Relaxed structures from a DFT study of P on Si's site in Si3N4 (P31c)

They can include metastable forms and reference structures, such as a clean host or a free molecule. Learned potentials proposed many of the starting structures, and made any amorphous part.

A periodic cell (N48PSi35, charge -3), relaxed in r2SCAN with forces of up to 0.16 eV/Å left:
84
Lattice="3.8763 -6.7139 5.6197 -7.7525 0 5.6197 -3.8763 -6.7139 -5.6197" pbc="T T T"
N -3.88 -6.712 -3.933
N -2.677 -8.826 -2.558
N -6.315 -6.674 -2.582
N -2.593 -4.631 -2.577
N -5.067 -9.312 -1.275
N -8.764 -6.438 -1.281
N -5.58 -4.362 -1.258
N -1.121 -2.687 -1.287
N -1.665 -11.071 -1.223
N -1.048 -6.411 -1.231
Si -3.598 -8.41 -1.132
N -3.897 -6.696 -1.058
Si -5.535 -6.116 -1.116
Si -2.546 -5.594 -1.101
Si -5.158 -3.124 -0.071
Si -6.244 -9.656 -0.014
Si -7.979 -7.327 -0.001
Si -0.102 -7.242 0.022
Si -2.299 -2.876 -0.037
Si -1.361 -9.912 0.068
N -6.349 -6.828 0.202
N -2.72 -4.541 0.235
N -2.718 -8.83 0.276
N -5.781 -9.164 1.541
N -8.829 -7.053 1.503
N -0.705 -7.074 1.539
N -4.814 -3.471 1.539
N -1.687 -2.298 1.514
N -1.148 -10.798 1.563
Si -10.335 -7.857 1.639
P -3.103 -7.72 1.621
Si 0.329 -11.722 1.668
Si -5.499 -7.336 1.728
Si -3.662 -4.794 1.725
Si -1.629 -0.567 1.65
N -4.983 -5.712 2.245
N -7.689 -4.587 2.442
N -3.887 -11.214 2.485
N 0.049 -4.437 2.521
Si -6.039 -3.975 2.693
Si -4.092 -12.898 2.801
Si -2.33 -10.514 2.797
Si -5.278 -10.197 2.788
Si -7.996 -6.284 2.839
Si -0.125 -6.173 2.756
Si -9.013 -3.504 2.783
Si -1.315 -3.428 2.81
N -2.74 -8.839 2.945
Si 1.609 -3.806 2.85
N -6.508 -11.396 3.032
N 1.55 -6.625 3.024
N -2.588 -4.547 3.037
N -6.59 -2.205 2.989
N -6.572 -7.126 3.158
Si -5.453 -6.177 4.172
N -5.03 -9.402 4.335
N -0.951 -6.346 4.319
N -5.608 -4.422 4.347
Si -3.585 -8.433 4.4
N -3.81 -6.756 4.358
Si -2.52 -5.626 4.385
Si -7.421 -1.753 4.418
Si -6.416 -12.343 4.469
Si 2.307 -6.099 4.463
N 0.077 -8.857 5.112
N -7.744 -8.964 5.301
N -3.936 -2.292 5.255
Si -6.183 -9.608 5.617
Si -0.175 -7.213 5.575
Si -5.275 -3.333 5.612
N -6.17 -6.773 5.722
N -6.537 -11.313 5.848
N -2.614 -8.775 5.751
N 1.462 -6.689 5.846
N -2.689 -4.643 5.793
N -6.541 -2.152 5.849
N -5.528 -9.059 7.149
N -0.987 -7.044 7.128
Si -2.526 -7.892 7.247
Si -5.477 -7.292 7.206
N -3.829 -6.749 7.246
Si -3.553 -5.052 7.237
N -5.012 -4.088 7.179
N -3.843 -6.75 10.112

A periodic cell (N48PSi35, charge -2, atomic moments summing to 0.4 μB), relaxed in r2SCAN with forces of up to 0.12 eV/Å left:
84
Lattice="3.8763 -6.7139 5.6197 -7.7525 0 5.6197 -3.8763 -6.7139 -5.6197" pbc="T T T"
N -3.884 -6.722 -3.94
N -2.691 -8.848 -2.56
N -6.319 -6.677 -2.581
N -2.598 -4.629 -2.578
N -1.682 -11.107 -1.257
N -5.029 -9.333 -1.258
N -8.783 -6.444 -1.293
N -5.563 -4.377 -1.25
N -1.133 -2.683 -1.28
N -1.077 -6.415 -1.226
Si -3.572 -8.407 -1.107
N -3.9 -6.705 -1.055
Si -5.539 -6.128 -1.11
Si -2.576 -5.584 -1.103
Si -5.172 -3.128 -0.068
Si -1.315 -9.98 0.027
Si -6.22 -9.631 -0.002
Si -8 -7.315 -0.001
Si -0.132 -7.284 -0.033
Si -2.307 -2.879 -0.028
N -6.378 -6.803 0.207
N -2.592 -8.808 0.264
N -2.734 -4.548 0.253
N -1.131 -10.822 1.546
N -5.681 -9.108 1.532
N -0.893 -7.151 1.53
N -8.844 -7.044 1.509
N -1.693 -2.301 1.521
Si -10.343 -7.865 1.643
P -2.654 -7.723 1.637
N -4.844 -3.459 1.553
Si -1.636 -0.568 1.649
Si 0.344 -11.741 1.658
Si -5.539 -7.28 1.728
Si -3.688 -4.749 1.741
N -4.953 -5.728 2.246
N -3.866 -11.201 2.489
N -7.701 -4.575 2.453
N 0.023 -4.477 2.483
Si -6.07 -3.932 2.715
Si -4.093 -12.891 2.802
Si -2.291 -10.543 2.802
Si -5.251 -10.182 2.781
Si -8.022 -6.264 2.839
Si -0.181 -6.191 2.766
Si 1.586 -3.823 2.826
Si -9.024 -3.494 2.79
Si -1.315 -3.426 2.814
N -6.502 -11.367 3.024
N -2.623 -8.841 2.959
N 1.477 -6.68 3.003
N -2.596 -4.541 3.045
N -6.609 -2.189 2.991
N -6.594 -7.099 3.171
Si -5.474 -6.163 4.186
N -4.998 -9.389 4.322
N -0.99 -6.367 4.312
N -5.613 -4.412 4.348
Si -3.559 -8.411 4.38
N -3.834 -6.742 4.396
Si 2.271 -6.135 4.441
Si -2.549 -5.604 4.408
Si -7.434 -1.747 4.424
Si -6.428 -12.341 4.451
N 0.066 -8.866 5.12
N -7.716 -8.99 5.294
N -3.923 -2.284 5.279
Si -6.143 -9.627 5.607
Si -0.194 -7.224 5.581
Si -5.27 -3.323 5.613
N -2.617 -8.764 5.749
N -6.526 -11.321 5.838
N -6.245 -6.747 5.764
N 1.444 -6.699 5.84
N -2.678 -4.617 5.811
N -6.54 -2.146 5.846
N -5.523 -9.06 7.141
N -1.001 -7.029 7.128
Si -2.536 -7.88 7.245
Si -5.477 -7.299 7.203
Si -3.556 -5.039 7.241
N -5.024 -4.095 7.171
N -3.845 -6.735 7.251
N -3.867 -6.745 10.09

A periodic cell (N48PSi35, charge -3), relaxed in r2SCAN with forces of up to 0.27 eV/Å left:
84
Lattice="3.8763 -6.7139 5.6197 -7.7525 0 5.6197 -3.8763 -6.7139 -5.6197" pbc="T T T"
N -3.863 -6.705 -3.964
N -2.706 -8.879 -2.595
N -6.32 -6.684 -2.579
N -2.575 -4.681 -2.493
N -8.78 -6.411 -1.281
N -0.881 -6.433 -1.255
N -5.544 -4.393 -1.251
N -1.159 -2.589 -1.253
N -1.742 -11.075 -1.232
N -5.011 -9.363 -1.241
N -3.883 -6.751 -1.174
Si -5.474 -6.121 -1.157
Si -3.547 -8.431 -1.112
Si -2.43 -5.847 -0.721
Si -1.33 -9.919 0.046
Si -6.18 -9.616 0.015
Si -7.987 -7.269 0.001
Si -5.229 -3.227 -0.007
Si -2.321 -2.838 0.014
N -6.371 -6.733 0.191
N -2.568 -8.73 0.259
N -2.703 -4.468 0.289
P -2.253 -7.091 1.32
N -5.587 -9.016 1.541
N -0.477 -7.455 1.498
N -8.777 -7.024 1.547
N -1.682 -2.271 1.548
N -1.098 -10.783 1.557
Si -5.528 -7.274 1.614
N -4.026 -6.579 1.583
N -5.052 -3.977 1.56
Si 0.371 -11.717 1.735
Si -10.317 -7.834 1.674
Si -3.603 -4.93 1.707
Si -1.613 -0.545 1.658
N -3.84 -11.172 2.494
N -0.058 -4.508 2.456
N -7.745 -4.439 2.509
Si -0.305 -6.26 2.721
Si -4.072 -12.845 2.819
Si -2.265 -10.434 2.826
Si -5.178 -10.124 2.818
Si -7.971 -6.124 2.813
Si 1.52 -3.865 2.822
Si -6.19 -3.77 2.823
Si -1.366 -3.422 2.82
Si -9.144 -3.473 2.865
N -6.478 -11.301 3.041
N -6.331 -6.672 3.005
N 1.461 -6.606 3.023
N -2.601 -8.83 3.076
N -2.728 -4.435 3.12
N -6.538 -2.089 3.061
N -5.569 -4.384 4.343
N -4.981 -9.34 4.36
Si -3.49 -8.4 4.399
N -3.817 -6.689 4.407
N -0.987 -6.355 4.354
Si -5.43 -6.126 4.385
Si -2.53 -5.571 4.416
Si -6.422 -12.29 4.474
Si 2.24 -6.087 4.462
Si -7.447 -1.667 4.469
N -7.659 -9.065 5.13
N -0.003 -8.889 5.305
N -3.882 -2.246 5.324
Si -7.75 -7.389 5.517
Si -6.115 -9.651 5.629
Si -0.213 -7.212 5.624
Si -5.233 -3.277 5.636
N -6.158 -6.79 5.755
N -6.502 -2.098 5.848
N -6.463 -11.332 5.894
N -2.632 -8.79 5.864
N 1.438 -6.71 5.852
N -2.662 -4.586 5.854
N -5.561 -9.046 7.184
N -1.011 -6.991 7.167
N -5.042 -4.092 7.173
Si -2.547 -7.811 7.274
Si -5.506 -7.298 7.275
N -3.859 -6.702 7.295
Si -3.552 -5.007 7.279
N -3.876 -6.679 10.1

A periodic cell (N96PSi71, charge -3), relaxed in r2SCAN with forces of up to 0.10 eV/Å left:
168
Lattice="0 13.4278 0 11.6288 6.7139 0 -3.8763 6.7139 -11.2395" pbc="T T T"
Si 3.666 12.908 -11.236
Si 6.406 16.939 -11.22
N -2.28 13.34 -11.128
N 1.365 20.12 -11.052
N -2.6 8.8 -11.005
N 1.262 11.341 -11.029
N 5.309 13.427 -11.015
N 1.2 15.565 -11.031
N -2.632 18.021 -11.035
N 5.167 18.114 -10.999
N 5.025 22.373 -10.966
P 5.498 19.759 -9.924
N 7.262 19.395 -9.764
N 2.69 9.435 -9.687
N -1.67 11.094 -9.718
N 2.861 13.136 -9.703
N -1.175 16.031 -9.712
N 6.629 16.071 -9.717
N 2.156 17.835 -9.716
N -1.045 19.823 -9.713
N 3.704 20.265 -9.651
N 6.066 24.565 -9.712
Si 1.328 12.319 -9.599
Si -1.63 12.842 -9.608
Si 6.128 12.858 -9.592
N 0.017 13.43 -9.592
N 7.758 13.429 -9.594
Si 0.317 15.129 -9.597
Si 8.073 15.135 -9.599
Si -2.571 19.002 -9.6
Si 2.202 19.575 -9.619
Si 4.138 21.904 -9.535
N 3.907 15.677 -8.756
N 7.687 22.329 -8.777
N -0.019 8.953 -8.728
Si 7.439 20.572 -8.525
Si -0.245 7.26 -8.43
Si 1.547 9.626 -8.428
Si -1.366 9.991 -8.419
Si 3.677 14.007 -8.434
Si -2.363 16.257 -8.448
Si 5.472 16.426 -8.433
Si 2.574 16.732 -8.441
Si 6.371 23.413 -8.436
N -2.633 8.824 -8.197
N 1.187 11.311 -8.208
N 5.304 13.44 -8.206
N -2.425 13.501 -8.233
N 1.27 15.554 -8.226
N -2.692 17.968 -8.231
N 5.122 18.018 -8.168
N 1.373 20.142 -8.21
N 5.014 22.398 -8.126
N -1.044 7.011 -6.894
N 2.16 9.026 -6.903
N -1.164 10.812 -6.883
N 6.607 10.808 -6.898
N 2.86 13.741 -6.903
N -1.711 15.748 -6.896
N 6.094 15.73 -6.903
N 2.716 17.537 -6.898
N 6.742 20.443 -6.901
Si 2.252 7.279 -6.823
Si 0.303 11.742 -6.784
Si 8.074 11.717 -6.793
N 0.008 13.445 -6.778
N 7.759 13.415 -6.79
Si -1.635 14.013 -6.803
Si 6.135 14.016 -6.794
Si 1.329 14.562 -6.803
Si 9.06 14.553 -6.766
Si 4.241 18.436 -6.843
N 3.876 20.148 -6.793
Si 5.2 21.252 -6.836
N 3.881 11.188 -5.938
N 0.003 17.898 -5.933
N 7.762 17.899 -5.914
Si -0.217 6.159 -5.626
Si 2.53 10.151 -5.637
Si 5.456 10.522 -5.635
Si 3.67 12.878 -5.633
Si -1.353 16.872 -5.625
Si 6.401 16.861 -5.625
Si 9.325 17.24 -5.593
Si 1.584 17.256 -5.637
Si 7.539 19.591 -5.634
N 1.429 6.684 -5.428
N 5.109 8.836 -5.412
N 1.253 11.319 -5.408
N 9.009 11.323 -5.403
N 5.308 13.405 -5.408
N 1.214 15.566 -5.41
N 8.974 15.554 -5.375
N 5.118 18.015 -5.383
N 9.192 20.108 -5.406
N -1.15 2.622 -4.088
N -1.008 6.405 -4.089
N 2.736 9.339 -4.102
N 6.066 11.116 -4.099
N 2.859 13.125 -4.102
N 6.622 16.042 -4.076
N 2.195 17.825 -4.095
N 9.943 17.815 -4.062
N 6.745 19.837 -4.086
Si 2.271 6.135 -4.017
N 3.899 6.712 -3.996
Si 4.213 8.412 -4.001
Si 1.328 12.31 -3.984
Si 9.077 12.315 -3.966
Si 6.139 12.854 -3.983
N 0.01 13.428 -3.976
N 7.762 13.426 -3.986
Si 0.322 15.132 -3.985
Si 5.214 19.012 -3.99
Si 10.008 19.548 -3.976
Si 8.115 15.127 -3.89
N 0.022 8.977 -3.142
N 7.769 8.957 -3.149
N 3.895 15.662 -3.138
Si -0.201 7.295 -2.826
Si 7.553 7.275 -2.823
Si 1.587 9.617 -2.827
Si 9.335 9.616 -2.803
Si 6.42 9.994 -2.823
Si 3.673 13.976 -2.822
Si 5.476 16.313 -2.811
Si 10.242 16.646 -2.773
Si 2.547 16.698 -2.822
N 1.469 6.769 -2.65
N 5.138 8.836 -2.612
N 1.23 11.305 -2.595
N 8.949 11.289 -2.6
N 5.31 13.453 -2.6
N 1.264 15.537 -2.603
N 5.12 18.005 -2.596
N 9.194 20.178 -2.594
N 9.047 15.46 -2.514
N 2.778 4.067 -1.287
N 6.763 7.062 -1.278
N 2.218 9.036 -1.304
N 9.919 9.049 -1.26
N 6.6 10.776 -1.275
N 2.838 13.712 -1.309
N 10.757 13.708 -1.274
N 6.059 15.746 -1.265
N 10.475 17.53 -1.276
Si 4.227 5.018 -1.183
N 3.947 6.721 -1.226
Si 2.328 7.304 -1.242
Si 10.001 7.322 -1.16
Si 5.229 7.856 -1.184
Si 0.31 11.728 -1.18
N -0.002 13.434 -1.169
N 7.737 13.389 -1.186
Si 6.146 14.002 -1.158
Si 1.324 14.541 -1.177
Si 8.074 11.709 -1.128
Si 9.199 14.271 -0.718
N 0.089 4.357 -0.515
N 3.866 11.178 -0.323
N 7.75 17.951 -0.341
Si -0.001 6.032 -0.121
Si 1.625 3.769 -0.021
Si 2.524 10.142 -0.004
Si 5.446 10.539 -0.001
Si 3.631 12.865 -0.018
Si 6.419 16.89 -0.006
Si 9.312 17.28 -0.01

A periodic cell (N48PSi35, charge -2, atomic moments summing to 0.6 μB), relaxed in r2SCAN with forces of up to 0.16 eV/Å left:
84
Lattice="3.8763 -6.7139 5.6197 -7.7525 0 5.6197 -3.8763 -6.7139 -5.6197" pbc="T T T"
N -3.867 -6.709 -3.967
N -2.671 -8.857 -2.6
N -6.332 -6.695 -2.583
N -2.589 -4.685 -2.484
N -5.022 -9.379 -1.268
N -8.778 -6.408 -1.281
N -1.698 -11.067 -1.223
Si -3.575 -8.435 -1.174
N -3.916 -6.764 -1.211
N -0.894 -6.41 -1.25
Si -5.501 -6.133 -1.158
N -5.551 -4.411 -1.246
N -1.152 -2.598 -1.248
Si -2.476 -5.815 -0.819
Si -6.173 -9.614 0.01
Si -7.99 -7.272 -0.004
Si -5.244 -3.229 -0.02
Si -2.32 -2.853 0.008
Si -1.333 -9.925 0.072
N -2.613 -8.749 0.225
N -6.376 -6.742 0.201
N -2.708 -4.49 0.273
P -2.423 -7.231 1.119
N -5.582 -9.022 1.538
N -0.652 -7.185 1.524
N -8.772 -7.019 1.544
N -1.68 -2.294 1.547
N -1.115 -10.79 1.572
Si -5.552 -7.284 1.629
N -4.052 -6.574 1.575
N -5.056 -3.967 1.557
Si 0.358 -11.72 1.737
Si -10.308 -7.824 1.658
Si -3.636 -4.925 1.671
Si -1.616 -0.561 1.662
N -3.848 -11.184 2.496
N 0.02 -4.485 2.487
N -7.744 -4.444 2.515
Si -4.079 -12.853 2.813
Si -2.284 -10.447 2.844
Si -5.167 -10.119 2.832
Si -0.131 -6.2 2.799
Si -7.967 -6.13 2.819
Si -6.191 -3.774 2.826
Si 1.588 -3.824 2.832
Si -1.34 -3.453 2.799
Si -9.141 -3.48 2.872
N -6.474 -11.288 3.046
N -6.335 -6.684 3.027
N 1.526 -6.636 3.048
N -2.642 -4.569 3.036
N -2.629 -8.857 3.092
N -6.537 -2.095 3.063
N -0.969 -6.363 4.334
N -5.555 -4.387 4.342
N -5.013 -9.327 4.377
Si -3.503 -8.416 4.406
N -3.82 -6.698 4.421
Si -5.432 -6.129 4.404
Si -2.522 -5.593 4.426
Si -6.409 -12.278 4.477
Si 2.284 -6.084 4.492
Si -7.439 -1.672 4.474
N -7.69 -8.993 5.259
N -0.002 -8.905 5.302
N -3.874 -2.249 5.308
Si -7.778 -7.303 5.576
Si -0.204 -7.229 5.622
Si -5.222 -3.276 5.632
Si -6.134 -9.629 5.651
N -6.166 -6.764 5.797
N -2.65 -4.588 5.839
N -6.496 -2.106 5.849
N -6.494 -11.311 5.894
N -2.638 -8.793 5.868
N 1.445 -6.717 5.852
N -5.563 -9.039 7.205
N -1.007 -7.001 7.157
N -5.008 -4.083 7.173
Si -2.534 -7.821 7.276
Si -5.452 -7.302 7.277
N -3.832 -6.698 7.292
Si -3.525 -5.002 7.28
N -3.85 -6.681 10.11

A periodic cell (N96PSi71, charge -2, atomic moments summing to 0.6 μB), relaxed in r2SCAN:
168
Lattice="0 13.4278 0 11.6288 6.7139 0 -3.8763 6.7139 -11.2395" pbc="T T T"
Si -2.275 10.511 -11.234
Si 3.661 12.907 -11.235
Si -1.358 16.866 -11.237
Si 6.395 16.93 -11.202
N -2.3 13.368 -11.081
N -2.635 8.828 -11
N 1.246 11.347 -11.022
N 5.304 13.422 -11.009
N 1.203 15.571 -11.03
N -2.639 18.028 -11.023
N 5.119 18.102 -11.034
N 1.354 20.125 -11.043
N 5.02 22.359 -10.976
P 5.314 19.611 -10.134
N 2.68 9.457 -9.679
N -1.678 11.109 -9.695
N 2.864 13.131 -9.698
N -1.155 16.049 -9.703
N 6.605 16.069 -9.701
N 2.155 17.839 -9.714
N 7.078 19.666 -9.732
N -1.051 19.838 -9.708
N 3.674 20.284 -9.655
N 6.064 24.551 -9.706
Si 1.336 12.319 -9.588
Si -1.587 12.846 -9.599
Si 6.121 12.853 -9.584
N 0.035 13.441 -9.585
N 7.749 13.434 -9.586
Si 0.332 15.142 -9.591
Si 8.056 15.142 -9.585
Si -2.575 19.017 -9.594
Si 2.17 19.575 -9.606
Si 4.104 21.926 -9.565
N -0.026 8.959 -8.718
N 3.897 15.67 -8.749
N 7.753 22.358 -8.738
Si -0.256 7.268 -8.417
Si 1.536 9.632 -8.414
Si -1.373 9.995 -8.401
Si 3.674 14.001 -8.428
Si -2.309 16.306 -8.426
Si 5.455 16.415 -8.409
Si 2.574 16.735 -8.43
Si 7.592 20.638 -8.443
Si 6.401 23.401 -8.441
N -2.645 8.831 -8.187
N 1.182 11.314 -8.196
N 5.299 13.435 -8.198
N -2.376 13.478 -8.205
N 1.271 15.56 -8.215
N -2.674 17.996 -8.214
N 5.104 18.003 -8.157
N 1.362 20.145 -8.195
N 5.101 22.277 -8.202
N -1.052 7.02 -6.883
N 2.172 9.028 -6.902
N -1.169 10.816 -6.867
N 6.598 10.8 -6.903
N 2.859 13.74 -6.898
N 6.088 15.724 -6.888
N -1.685 15.753 -6.883
N 2.704 17.54 -6.888
N 6.753 20.452 -6.909
Si 2.248 7.281 -6.81
Si 0.302 11.741 -6.77
Si 8.066 11.721 -6.787
N 0.022 13.446 -6.761
N 7.75 13.416 -6.781
Si -1.604 14.021 -6.766
Si 6.126 14.011 -6.783
Si 1.337 14.569 -6.792
Si 9.049 14.556 -6.755
Si 4.231 18.427 -6.833
N 3.874 20.143 -6.79
Si 5.2 21.24 -6.818
N 3.874 11.188 -5.94
N -0.002 17.908 -5.921
N 7.754 17.898 -5.911
Si -0.22 6.169 -5.618
Si 2.523 10.152 -5.627
Si 5.448 10.529 -5.634
Si 3.659 12.877 -5.627
Si -1.349 16.879 -5.609
Si 6.391 16.861 -5.616
Si 9.317 17.241 -5.581
Si 1.577 17.261 -5.624
Si 7.536 19.586 -5.625
N 1.424 6.696 -5.414
N 5.094 8.84 -5.42
N 1.245 11.313 -5.396
N 9.001 11.319 -5.401
N 5.297 13.4 -5.402
N 1.211 15.571 -5.398
N 8.965 15.556 -5.36
N 5.113 18.019 -5.375
N 9.188 20.111 -5.394
N -1.156 2.623 -4.079
N -1.018 6.409 -4.082
N 2.727 9.34 -4.094
N 6.057 11.115 -4.098
N 2.845 13.128 -4.098
N 6.612 16.048 -4.062
N 2.184 17.832 -4.083
N 6.735 19.843 -4.086
Si 2.261 6.139 -4.002
N 3.89 6.714 -3.989
Si 4.199 8.411 -3.999
Si 1.318 12.309 -3.975
Si 9.069 12.319 -3.976
Si 6.123 12.854 -3.978
N 0 13.428 -3.965
N 7.749 13.424 -3.986
Si 0.316 15.132 -3.976
N 9.924 17.814 -4.045
Si 5.203 19.014 -3.981
Si 9.999 19.548 -3.959
Si 8.095 15.124 -3.888
N 0.012 8.976 -3.138
N 7.76 8.957 -3.143
N 3.875 15.672 -3.125
Si -0.204 7.293 -2.82
Si 7.543 7.275 -2.817
Si 1.576 9.62 -2.819
Si 9.328 9.613 -2.802
Si 6.403 9.984 -2.83
Si 3.648 13.984 -2.819
Si 5.456 16.32 -2.804
Si 10.239 16.646 -2.764
Si 2.528 16.708 -2.808
N 1.458 6.766 -2.628
N 5.128 8.828 -2.613
N 1.22 11.307 -2.584
N 8.945 11.289 -2.611
N 5.282 13.454 -2.601
N 1.244 15.55 -2.588
N 5.101 18.011 -2.585
N 9.186 20.185 -2.583
N 9.032 15.45 -2.497
N 2.744 4.087 -1.273
N 6.751 7.058 -1.275
N 2.202 9.04 -1.291
N 6.58 10.774 -1.286
N 2.823 13.725 -1.299
N 10.738 13.735 -1.269
N 6.041 15.749 -1.258
N 10.468 17.528 -1.267
Si 4.206 5.025 -1.173
N 3.927 6.726 -1.206
Si 2.31 7.31 -1.22
Si 5.218 7.855 -1.179
N 9.915 9.061 -1.249
Si 0.303 11.733 -1.17
Si 8.031 11.712 -1.191
N -0.01 13.44 -1.159
N 7.694 13.388 -1.226
Si 6.107 14.007 -1.164
Si 1.31 14.555 -1.164
Si 9.994 7.325 -1.149
Si 9.147 14.321 -0.828
N 0.051 4.431 -0.385
N 3.858 11.187 -0.321
N 7.742 17.947 -0.339
Si 11.589 12.837 -0.058
Si 5.436 10.545 0
Si 3.616 12.873 -0.014
Si 6.4 16.901 -0.008
Si 9.304 17.277 -0.007

A periodic cell (N48PSi35, charge -5), relaxed in r2SCAN with forces of up to 0.27 eV/Å left:
84
Lattice="3.8763 -6.7139 5.6197 -7.7525 0 5.6197 -3.8763 -6.7139 -5.6197" pbc="T T T"
N -3.852 -6.723 -3.969
N -2.469 -4.686 -2.67
N -2.696 -8.913 -2.638
N -6.285 -6.721 -2.576
N -1.534 -11.153 -1.367
N -5.098 -9.3 -1.329
N -8.762 -6.4 -1.293
N -5.416 -4.552 -1.259
N -1.172 -2.574 -1.301
Si -3.534 -8.572 -1.119
N -3.822 -6.87 -1.05
N -0.976 -6.441 -1.103
Si -5.404 -6.229 -1.118
Si -2.458 -6.08 -0.259
Si -2.355 -2.848 -0.056
Si -1.327 -10.027 -0.02
Si -6.186 -9.58 -0.026
Si -0.023 -7.406 -0.01
Si -8.013 -7.255 0.021
N -2.732 -9.235 0.112
N -6.403 -6.753 0.194
N -2.747 -4.458 0.249
N -1.055 -10.854 1.522
N -5.567 -8.981 1.519
N -5.074 -3.729 1.458
N -1.674 -2.271 1.475
N -0.425 -7.458 1.588
N -8.818 -7.007 1.557
Si -1.601 -0.551 1.632
Si 0.425 -11.736 1.67
Si -10.325 -7.859 1.664
Si -5.606 -7.199 1.662
P -2.352 -7.071 1.724
N -4.237 -6.296 1.697
Si -3.722 -4.74 1.677
N -3.783 -11.147 2.52
N -0.049 -4.495 2.469
N -7.715 -4.412 2.521
Si -0.303 -6.243 2.732
Si -6.166 -3.712 2.749
Si -4.022 -12.834 2.831
Si -5.157 -10.115 2.776
Si 1.554 -3.889 2.798
Si -9.127 -3.446 2.793
Si -1.388 -3.404 2.773
Si -2.149 -10.551 2.859
Si -8.149 -6.055 2.909
N -6.441 -11.294 2.98
N 1.48 -6.628 3.03
N -6.489 -6.709 3.055
N -2.781 -4.345 3.09
N -6.527 -2.053 3.095
N -2.242 -9.087 3.645
N -4.978 -9.301 4.303
Si -5.476 -6.125 4.336
Si -2.545 -5.544 4.335
N -5.55 -4.372 4.277
Si -6.409 -12.288 4.415
N -3.839 -6.682 4.378
N -0.973 -6.282 4.386
Si 2.294 -6.119 4.425
Si -3.489 -8.38 4.484
Si -7.453 -1.685 4.476
N -7.669 -9.06 5.149
N 0.005 -8.821 5.25
Si -1.473 -9.787 5.33
N -3.908 -2.227 5.326
Si -6.114 -9.631 5.583
Si -0.192 -7.163 5.623
Si -5.237 -3.286 5.591
N -6.168 -6.764 5.743
N -6.459 -11.319 5.802
N 1.464 -6.664 5.843
N -2.672 -4.558 5.807
N -6.515 -2.129 5.84
N -2.729 -8.716 5.973
N -5.519 -9.014 7.12
N -5.046 -4.105 7.115
N -0.983 -6.958 7.183
Si -3.547 -4.984 7.233
Si -2.533 -7.762 7.328
Si -5.511 -7.272 7.254
N -3.858 -6.66 7.311
N -3.833 -6.704 10.106
